Calculated properties

According to r²SCAN with spin–orbit coupling, FeNi₃Cu intermetallic (P2₁/m, no. 11) has an orbital moments (spins along b, Fe) of 0.055 μB, an orbital moments (spins along [1 0 0.31], Fe) of 0.053 μB and an orbital moments (spins along [1 0 0.31], Cu) of 0.003 μB.
According to DFT (r2SCAN), Zr₂RuPtBi₂ intermetallic (I-42d, no. 122) has a hole polaron mass of 0.64 m_e.
According to G₀W₀@r²SCAN, kesterite-type CZGS (based on the r2SCAN crystal structure) has a theoretical band gap of 1.86 eV. Measurements on Cu2ZnGeS4 (I-4) find a band gap of 2.11 eV (10 K, optical transmission).
At the DFT (r2SCAN) level, the palladium iridium oxide PdIr₂O₆ (P321, no. 150) shows a net spin moment (with spin-orbit coupling) of 0.37 μB per formula unit.
According to DFT (r2SCAN), Rb2SrP2O6 (C2/m) (at 300 K) has a lattice thermal conductivity within one 100 nm grain (a) of 1.7 W/(m K), a lattice thermal conductivity within one 100 nm grain (b) of 1.4 W/(m K) and a lattice thermal conductivity within one 100 nm grain (c) of 1.5 W/(m K).
At the DFT (r2SCAN) level, the 197Au Mössbauer spectrum of Ti3Mo2Au (P4/mmm) shows a quadrupole splitting (Au) of -3.03 mm/s, a field gradient Vzz (Au) of -28.6 ×10²¹ V/m² and a field gradient's asymmetry (Au) of 0.00.
According to r²SCAN with spin–orbit coupling, Cs₂MnPo₂ (Ibam, no. 72) has a magnetic anisotropy constant of 0.28 MJ/m³ and a magnetic anisotropy energy of 0.39 meV per magnetic atom.
According to r²SCAN+rVV10 with HSE06 band edges, Pbam Y4C5(010) on P63mc GaN(0001)A (remark: this method failed a lab check: a barrier's change between two metals on one substrate) has an electron barrier of 1.23 eV and a hole barrier of 1.97 eV.
According to hybrid DFT (HSE06), the V_O-Ge_Ga associate in monoclinic gallia (remark: Ge_Ga–v_O(+3) is lower with its parts further apart) has a binding energy (positive if they attract) (Ge_Ga(+1) + v_O(+2) → Ge_Ga–v_O(+3)) of -0.78 eV.
According to r²SCAN+rVV10 shifted to the HSE06 gap, the cesium yttrium iron sulfide CsYFeS₃ (P2₁/m, no. 11) has a refractive index at 589 nm (at 27° from a) of 2.03, a refractive index at 589 nm (at 47° from b) of 2.28 and a refractive index at 589 nm (at 43° from b) of 2.95.
At the r²SCAN+rVV10 level, NbP(001) [I4₁md] on Zn₃Mo₂O₉(001) [P2₁/m] (remark: this method failed a lab check: work of separation) shows a work of separation of 1.69 J/m².
According to r²SCAN with spin–orbit coupling, the cesium barium manganese sulfide CsBaMnS₄ (P2₁/m, no. 11) has a magnetic anisotropy constant of 0.0026 MJ/m³ and a magnetic anisotropy energy of 0.0032 meV per magnetic atom.
According to r²SCAN+rVV10, the lanthanum gallium oxide La₃GaO (C2/m, no. 12) has a field gradient Vzz (Ga) of 4.88 ×10²¹ V/m², a field gradient's asymmetry (Ga) of 0.45, a quadrupole coupling size (Ga) of 20.2 MHz, a highest NQR line (Ga) of 10.4 MHz, a field gradient Vzz (O) of 0.63 ×10²¹ V/m² and a field gradient's asymmetry (O) of 0.53.
According to r²SCAN with spin–orbit coupling, the scandium chromium carbide ScCrC₂ (P6₃/mmc, no. 194) has a magnetic anisotropy constant of 0.080 MJ/m³ and a magnetic anisotropy energy of 0.021 meV per magnetic atom.
At the r²SCAN with spin–orbit coupling level, holes in the valence band of NaBeB₃O₆ (Pna2₁, no. 33) (remark: The holes are so heavy that they may hop rather than move in bands, which the calculation assumes) shows a highest power factor over relaxation time (300 K) of 7.9 ×10¹⁰ W/(m K² s) and a highest power factor over relaxation time (600 K) of 7.2 ×10¹⁰ W/(m K² s).
At the r²SCAN+rVV10 level, Cs2HgI2F2 (I4/mmm) shows a field gradient Vzz (Hg) of -26.9 ×10²¹ V/m² and a field gradient's asymmetry (Hg) of 0.00.